compound, symmetry, system, experimental value, method, remark, result
wurtzite-stannite Cu2HgGeS4, Pmn21, -, Cu2HgGeS4 (I-42m): volume = 19.84 Å³/atom (diffraction), r²SCAN, -, volume 19.9 Å³ per atom
CeV4B4, Immm, -, -, r²SCAN, -, volume 11.1 Å³ per atom
LaPtP, P63/mmc, -, -, HSE, -, density 9.64 g/cm³; energy above competing phases -103 meV/atom
cubic HgF2, -, -, -, HSE, -, theoretical band gap 2.90 eV
MgCN3H3, P6_3/m, -, -, AFQMC on cohesion (with the RPA's size correction), -, cohesive energy by AFQMC 4.35 eV per atom; share of the cohesive energy that comes from correlation 37 %
MoSi2-type Cr2Al, -, -, density = 5.633 g/cm³ (X-ray), GGA-PBE, -, density 5.67 g/cm³; energy above competing phases -53 meV/atom; cohesive energy 4.03 eV/atom; states at Fermi level 0.29 per eV per atom
Fe3Al2Si3, P-1, -, -, r2SCAN+rVV10, -, net moment 0.00 μB per atom
Cs2NaCd3, P6_3/mmc, spin polarisation off, -, r²SCAN, -, volume 39.3 Å³ per atom
Cs2HgCdF6, Fm-3m, -, -, r2SCAN+rVV10, -, theoretical band gap 2.43 eV
Rb2IrCl6, Fm-3m, -, -, r2SCAN+rVV10, -, largest atomic moment 0.52 μB; magnetisation 0.05 T; size of the spin polarisation at Fermi level 100 %; lead of parallel spins over the best other order 29 meV per magnetic atom
Ta3ReNi2Si3, Amm2, -, -, r²SCAN, the magnetic order is undecided, largest atomic moment 0.19 μB; magnetisation 0.02 T; size of the spin polarisation at Fermi level 10 %; lead of parallel spins over the best other order 1.3 meV per magnetic atom
Cs3AuO, P63/mmc, -, -, r2SCAN+rVV10, -, energy of formation -0.87 eV per atom